Simulation summary

* In2WO6 (P212121): DFT-r2SCAN V/N 12 Å^3/atom
* Sb4Te3Se3 (R3m): optB86b-vdW V/N 30 Å^3/atom
* Cu2HgSnTe3S (Cm): DFT-r2SCAN V/N 28 Å^3/atom
* Sr2Ir (P-3m1): optB86b-vdW V/N 36 Å^3/atom
* MnCo2Al4 (R-3m): DFT-r2SCAN V/N 13 Å^3/atom
* Ba2MoO3F4 (Cc): DFT-r2SCAN V/N 16 Å^3/atom
* NbW7Se16 (P-6m2): r²SCAN+rVV10 V/N 21 Å^3/atom
* Hf2In (I4/mcm): DFT-r2SCAN V/N 22 Å^3/atom
* SrZrGe2O7 (C2): DFT-HSE06 V/N 14 Å^3/atom
* Gd3YO6 (Ia-3): r²SCAN+rVV10 V/N 15 Å^3/atom
* clinohedrite (CaZnSiO4·H2O): PBE0 V/N 11 Å^3/atom [observed: volume 10.56 Å³/atom (diffraction)]
* MnNi5 (Cmmm): revTPSS V/N 11 Å^3/atom